Ga3AsSb2 (I-4m2)
functional: PBEsol+D3(BJ)
volume: 26.2 Å³/atom

orthorhombic lanthanum lutetium oxide, +2% uniaxial strain along [001]
functional: MACE-MPA-0+D3(BJ) (machine-learned potential)
volume: 14.5 Å³/atom

CuBO2 (P2_1/c)
functional: SevenNet-0 (machine-learned potential)
volume: 11.9 Å³/atom

Cd2Bi (P6/mmm)
functional: RPBE+SOC
volume: 29.0 Å³/atom

Hg3Zn5Se8 (Pm), +2% biaxial strain in the (001) plane
functional: PBE
volume: 26.8 Å³/atom

β-quartz germanium dioxide
functional: PET-MAD-S 1.6+D3(BJ) (machine-learned potential)
volume: 16.3 Å³/atom
experiment: GeO2 (P42/mnm): volume 9.20 Å³/atom (diffraction)

ZrPtSi (zirconium platinum silicide) (F-43m)
functional: PBE
volume: 19.2 Å³/atom
experiment: ZrPtSi (Pnma): volume 16.17 Å³/atom (295 K, diffraction)

Cs4Ge3S3 (Fmm2), at 1.5 GPa
functional: PBEsol
volume: 32.7 Å³/atom

Ta (Im-3m)
functional: LDA
volume: 17.3 Å³/atom
experiment: volume 18.06 Å³/atom (diffraction)

YScTa2O8 (yttrium scandium tantalum oxide) (P2), -1% uniaxial strain along [010]
functional: MACE-MPA-0 (machine-learned potential)
volume: 12.5 Å³/atom

Mg-Cu compound MgCu2 (Fd-3m)
functional: EAM (force field)
volume: 15.2 Å³/atom
experiment: volume 14.42 Å³/atom (diffraction)

Ti2VCN2 (C2/m), -1.5% biaxial strain in the (100) plane
functional: CHGNet 0.3.0 (machine-learned potential)
volume: 9.4 Å³/atom

PbCdTe2 (R3m)
functional: LDA
volume: 35.4 Å³/atom

SnSi4C (P3m1), +0.8% biaxial strain in the (0001) plane
functional: PBEsol
volume: 18.6 Å³/atom

ordered W0.75Mo0.25S0.25Se1.75 (P3m1), +2% biaxial strain in the (0001) plane
functional: rev-vdW-DF2
volume: 20.9 Å³/atom

calcium carbonate (Pnma), +1% uniaxial strain along [001]
functional: PET-MAD-S 1.6 (machine-learned potential)
volume: 12.5 Å³/atom
experiment: unstrained CaCO3 (Pnma): volume 12.52 Å³/atom (diffraction)